First-principles data

| Formula | Symmetry | System | experiment | Functional | Remark | Theoretical smallest direct gap [eV] |
|---|---|---|---|---|---|---|
| tetragonal rutile tin dioxide | - | - | band gap 3.5 eV (approximate) | LDA (VWN) | - | 0.892 |
| Al4In2P5As | P3m1, trigonal | - | - | DFT-HSE06 | - | 2.589 |
| bulk Janus 3R-MoSSe | - | under 4 GPa pressure | - | HSE06+D3(BJ) | - | 2.329 |
| Pt2ZrS3Se3 | P3m1, trigonal | - | - | M06-SX | - | 1.695 |
| gamma-germanium nitride | Fd-3m, cubic | - | - | GLLB-SC | - | 3.779 |
| CdGe2I6 | C2/m, monoclinic | - | - | DFT-HSE06 | - | 2.971 |
| wurtzite zinc telluride | P63mc, hexagonal | shear strain of +1.12% between the [0001] and [1-100] directions | ZnTe (P63mc): band gap 2.3 eV (nanostructure, micro-photoluminescence of single nanowires at room temperature) | evGW0@r²SCAN | - | 2.602 |
| ScNa3O3 | Pm-3m, cubic | - | - | DFT-HSE06 | - | 3.703 |
| wurtzite ZnS | P63mc | at 6 GPa | ZnS (2H, P63mc) at ambient pressure: band gap 3.91 eV (2 K, gap at Gamma) | DFT-HSE06 | - | 3.627 |
| PbZrO3 | Imma | - | - | HISS | - | 3.809 |
| ordered Hf0.5Ti0.5GeO4 | Cmm2, orthorhombic | - | - | r²SCAN+rVV10 | - | 2.289 |
| ZnHgCdS3 | P3m1, trigonal | - | - | DFT-PBEsol | - | 0.438 |
| bromine (Br) | I4/m, tetragonal | - | - | rVV10 | doubtful: two programs disagree under rVV10 | 0.903 |
| ordered Cs0.5Na0.5AgSe | P-3m1, trigonal | - | - | M05-2X | - | 3.627 |
| TaCs3Te2Po2 | Fmm2, orthorhombic | - | - | revM06 | - | 3.506 |
| BaNa4P2 | R-3m, rhombohedral | - | - | DD-r²SCANH | - | 2.042 |